DFT results

DFT-PBEsol gives MgO3Sn (P4/mbm, no. 127) a theoretical direct band gap of 1.760 eV.
hybrid DFT (HSE06) predicts that Au2CaSe4Si (I222, no. 23) has a theoretical direct band gap of 2.882 eV and a directionally averaged hole effective mass (harmonic mean) of 0.623 m0.
rVV10 gives C11H15CuCl2N2O2 (P1, no. 1) (at the lattice parameters of C11H15AuCl2N2O2) (remark: doubtful: the cell isn't fully relaxed) a theoretical direct band gap of 0.524 eV.
rVV10 predicts that C8H18N2O4 (C2/m, no. 12) (P = 3 GPa) has a theoretical direct band gap of 4.625 eV.
r²SCAN+D3(BJ) gives C18H8B2N4O4 (P-1, no. 2) (P = 3 GPa) a theoretical direct band gap of 0.875 eV.
DD-r²SCANH predicts that AlGa4InO12Sc2 (C2, no. 5) (uniaxial ε_[100] = +2%, ε_⊥ = 0) has a theoretical direct band gap of 5.577 eV.
PBE0 predicts that CdSeTeZn (R3m, no. 160) has a theoretical direct band gap of 1.434 eV.
DFT (LDA) predicts that CaS3Zn2 (C2/m, no. 12) has a theoretical direct band gap of 1.583 eV.
r²SCANh gives AlNbO6Pb2 (Fm-3m, no. 225) a theoretical direct band gap of 4.062 eV.
hybrid DFT (HSE06) predicts that GeLi2Te3 (Imm2, no. 44) has a theoretical direct band gap of 0.731 eV.
TASK gives CaGeN4SiZn (I-4, no. 82) (biaxial ε_∥ = +1%, (001) plane) a theoretical direct band gap of 3.696 eV.
hybrid DFT (HSE06) predicts that Br6PdS2 (P-1, no. 2) has a theoretical direct band gap of 2.223 eV.
HSE12s gives Cd3SSe5Sn3 (P3m1, no. 156) (at the lattice parameters of Pb3Cd3SSe5) a theoretical direct band gap of 1.372 eV.
DFT (r2SCAN) gives GaNSiSr2 (P21/m, no. 11) a theoretical direct band gap of 0.960 eV.
CAM-B3LYP+SOC predicts that BaBi2O6Sr2 (I4/mmm, no. 139) has a theoretical direct band gap of 3.596 eV.
hybrid DFT (HSE06) predicts that Mg5Se3Te3Zn (P3m1, no. 156) (biaxial ε_∥ = -0.75%, (11-20) plane) has a theoretical direct band gap of 2.532 eV, a directionally averaged hole effective mass (harmonic mean) of 0.407 m0, a strain energy E_s of 0.728 meV/atom and a mean in-plane stress σ_∥ (positive = tensile) of -0.509 GPa.
Experimentally, InSe (hexagonal layered) has a smallest direct gap of 1.4 eV. hybrid DFT (HSE06) gives InSe (Pnnm) a theoretical direct band gap of 1.747 eV and a median optical excitation energy of 3.834 eV.
BEEF-vdW predicts that Hf2PtSe3Te3 (Cm, no. 8) (under uniaxial strain of +1.6% in the [100] direction) has a theoretical direct band gap of 0.458 eV.
hybrid DFT (HSE06) gives S2Se2Sn5Te (R3m, no. 160) a theoretical direct band gap of 0.363 eV.
DFT-PBEsol predicts that CsKH2Cl4 (I422) (on the lattice of CsKH2Br4) has a theoretical direct band gap of 5.028 eV.
r²SCAN+D3(BJ)-ATM gives AuBiTe (C2/c, no. 15) (remark: doubtful: the gap is so narrow that the bands may be crossed or inverted) a theoretical direct band gap of 0.520 eV.
As measured, I (Cmce) has a band gap of 1.3 eV. r²SCANh predicts that orthorhombic I has a theoretical direct band gap of 1.856 eV.
DFT (LDA) gives CdCl8Cu4Hg (Amm2, no. 38) (at the lattice parameters of Cu4CdHgBr8) a theoretical direct band gap of 0.312 eV.
DFT (LDA) gives Cl3H4NPb (R3, no. 146) a theoretical direct band gap of 2.757 eV.
When unstrained F2Mg (P42/mnm) is measured, the band gap is 12.2 eV. GW (G0W0@PBEsol) predicts that rutile F2Mg (biaxial ε_∥ = +3%, (110) plane) has a theoretical direct band gap of 11.04 eV.
DFT (r2SCAN) gives BiBrCaSe2 (C2/m, no. 12) (biaxial ε_∥ = -1.5%, (001) plane) a theoretical direct band gap of 2.273 eV.
HSE06@PBE predicts that Hf2N2O (C2/m, no. 12) (biaxial ε_∥ = +1%, (001) plane) has a theoretical direct band gap of 3.566 eV.
hybrid DFT (HSE06) predicts that F6HgPd (R-3, no. 148) has a theoretical direct band gap of 3.469 eV.
DFT-PBEsol predicts that NaO2Y (P63/mmc, no. 194) has a theoretical direct band gap of 1.949 eV.
In experiments on unstrained SnSe (orthorhombic (GeS-type, Pnma)), the smallest direct gap is 1.07 eV (single crystal, 20 K, photoreflectance). M06-SX predicts that beta-SnSe (Cmcm) (-3% biaxial strain in the (001) plane) has a theoretical direct band gap of 0.882 eV.
hybrid DFT (HSE06) predicts that AsCsH4 (C2, no. 5) has a theoretical direct band gap of 3.375 eV and a directionally averaged hole effective mass (harmonic mean) of 0.733 m0.
hybrid DFT (HSE06) gives MgPd4O8 (R-3m) (+3.6% shear strain between [11-20] and [1-100]) (remark: doubtful) a theoretical direct band gap of 1.361 eV.